Computed values

We ran r2SCAN+D3(BJ) on Sb4Te3 (space group R-3m) (+2.4% uniaxial strain along [0001]) and found that its unit cell dimension a is 4.279 Å, its cell length c is 86.09 Å, its mass density is 6.349 g/cc, its ⟨dNN⟩ is 2.998 Å, its shortest center-to-vertex distance in the Sb coordination polyhedron is 2.910 Å and its distance from Sb to its farthest first-shell neighbor is 3.173 Å. As measured, unstrained Sb4Te3 (R-3m) has a = 4.275, c = 83.564 Å (293 K, diffraction).
We ran HSE06+D3 on Ga5Al3Se5S3 (space group P3m1) (uniaxial [1-100] strain of +1.5%) and found that its unit cell dimension a is 3.721 Å, its cell length c is 32.56 Å, its mass density is 3.951 g/cc, its ⟨dNN⟩ is 2.405 Å, its shortest center-to-vertex distance in the Ga coordination polyhedron is 2.359 Å and its distance from Ga to its farthest first-shell neighbor is 2.496 Å.
When KTi2F7 (space group Cmmm) is calculated with r2SCAN, the unit cell dimension a is 6.411 Å, the b lattice parameter is 10.23 Å, the cell length c is 3.981 Å, the mass density is 3.406 g/cc and the ⟨dNN⟩ is 2.086 Å.
When FrAgSnCl2F4 (space group C2) (+1.6% biaxial strain in the (001) plane) is calculated with HSE06, the unit cell dimension a is 6.768 Å, the b lattice parameter is 10.92 Å, the cell length c is 6.690 Å, the mass density is 4.066 g/cc, the ⟨dNN⟩ is 2.276 Å and the shortest center-to-vertex distance in the Cl coordination polyhedron is 2.447 Å.
When CrB-type ScSi (at 8 GPa) is calculated with r2SCAN, the unit cell dimension a is 3.905 Å, the b lattice parameter is 9.698 Å, the cell length c is 3.587 Å, the mass density is 3.571 g/cc, the ⟨dNN⟩ is 2.546 Å and the shortest center-to-vertex distance in the Sc coordination polyhedron is 2.709 Å. In the lab, ScSi (Cmcm) shows a = 3.988, b = 9.882, c = 3.659 Å (powder, experimental cell quoted from ICSD 42946, on the paper's own axes). In the lab, ScSi (Cmcm) at ambient pressure shows a density of 3.363 g/cm³ (X-ray).
When La2GeBr2 (space group P-3m1) is calculated with rev-vdW-DF2, the unit cell dimension a is 4.401 Å, the cell length c is 9.862 Å, the mass density is 5.123 g/cc and the ⟨dNN⟩ is 3.070 Å.
When CaCoNi2Ga4 (space group R-3m) (-1.5% biaxial strain in the (10-10) plane) is calculated with r2SCAN, the unit cell dimension a is 4.025 Å, the cell length c is 26.58 Å, the mass density is 6.712 g/cc, the ⟨dNN⟩ is 2.506 Å, the shortest center-to-vertex distance in the Co coordination polyhedron is 2.462 Å and the distance from Co to its farthest first-shell neighbor is 2.482 Å.
We ran r2SCAN on Mg3CdO4 (space group Pmmm) and found that its unit cell dimension a is 3.057 Å, its b lattice parameter is 4.385 Å, its cell length c is 6.207 Å, its mass density is 4.976 g/cc and its ⟨dNN⟩ is 2.119 Å.
When C10H10O4S2 (space group P-1) (at 4 GPa) is calculated with HSE06+D3, the unit cell dimension a is 5.055 Å, the b lattice parameter is 6.532 Å, the cell length c is 7.045 Å, the mass density is 1.948 g/cc, the ⟨dNN⟩ is 1.171 Å and the shortest center-to-vertex distance in the H coordination polyhedron is 1.022 Å. When C10H10O4S2 (P-1) is measured, a = 5.563, b = 6.931, c = 7.617 Å (single crystal, 296 K, single-crystal X-ray diffraction, on the paper's own axes).
We ran PBEsol on SrMnIrAs2 (space group F222) (uniaxial [001] strain of +0.8%) and found that its unit cell dimension a is 5.581 Å, its b lattice parameter is 5.584 Å, its cell length c is 12.38 Å, its mass density is 8.342 g/cc, its ⟨dNN⟩ is 2.601 Å and its shortest center-to-vertex distance in the Ir coordination polyhedron is 2.439 Å.
We ran HSE06 on Ag2SiSe3 (space group P21/c) and found that its unit cell dimension a is 6.942 Å, its b lattice parameter is 7.001 Å, its cell length c is 13.94 Å, its mass density is 5.345 g/cc, its ⟨dNN⟩ is 2.400 Å and its angle between the a and c axes of the conventional cell is 118.2 °.
We ran r2SCAN on Au2Ag3 (space group R-3m) and found that its unit cell dimension a is 2.892 Å, its cell length c is 35.97 Å, its mass density is 13.72 g/cc and its ⟨dNN⟩ is 2.891 Å.